Zr3GeP (P-1)
functional: PET-OMAD-S (machine-learned potential)
compression modulus: 115 GPa

KAuCdSe2 (#13)
functional: r²SCAN
compression modulus: 22 GPa

Mg2ZrSiO6 (#146)
functional: MACE-MPA-0 (machine-learned potential)
compression modulus: 181 GPa

Sc6Ru3Pd2 (#71)
functional: PBEsol
compression modulus: 125 GPa

potassium hexafluoroantimonate(V) (#148)
functional: SevenNet-l3i5 (machine-learned potential)
compression modulus: 14 GPa

Ag4In (#166)
functional: r²SCAN
compression modulus: 85 GPa

Rh2CoBi (#139)
functional: SevenNet-l3i5 (machine-learned potential)
compression modulus: 182 GPa

ZrTi3Si2 (Fmm2)
functional: PET-OMat-S (machine-learned potential)
compression modulus: 132 GPa

Cu3Ag2Sn (#38)
functional: PET-OMAD-S (machine-learned potential)
compression modulus: 115 GPa

PAt3 (#148), in the unit cell of AsAt3
functional: rev-vdW-DF2
compression modulus: 7 GPa

Rb4CuAgP2 (#8)
functional: PET-OMat-S (machine-learned potential)
compression modulus: 18 GPa

Mg2Pt9Ir (#123)
functional: HSE06
remark: doubtful
compression modulus: 217 GPa

ScIr2Cd (#225)
functional: r²SCAN
compression modulus: 182 GPa

SnGe2STe2 (#164)
functional: PET-MAD-S 1.6 (machine-learned potential)
compression modulus: 49 GPa

Ti3MoGa2 (#65)
functional: PBEsol
compression modulus: 151 GPa

NbIr3Ga2 (#123), at p = 5 GPa
functional: SevenNet-l3i5 (machine-learned potential)
compression modulus: 251 GPa

Na2AgAuTe2 (#187)
functional: r²SCAN
compression modulus: 33 GPa

AuAlGeSe4 (#82), in the unit cell of AuAlSiSe4
functional: MACE-MPA-0 (machine-learned potential)
compression modulus: 41 GPa

GdCoC2 (#9)
functional: SevenNet-l3i5 (machine-learned potential)
compression modulus: 156 GPa

Ti2PdS6 (#2)
functional: SevenNet-0+D3(BJ) (machine-learned potential)
compression modulus: 59 GPa

KTO (#148)
functional: r²SCAN
compression modulus: 84 GPa
observed: KTaO3 (cubic perovskite, Pm-3m): bulk modulus 235 GPa (adiabatic)

ZrTeSe (#164), in the unit cell of PdTeSe
functional: r2SCAN+D3(BJ)
compression modulus: 78 GPa

cobalt monosilicide (#198), in the unit cell of VSi
functional: r²SCAN
compression modulus: 9 GPa
observed: unstrained CoSi (P213): bulk modulus 207 GPa

KLiTlSb (R3m)
functional: PET-OMAD-S (machine-learned potential)
compression modulus: 19 GPa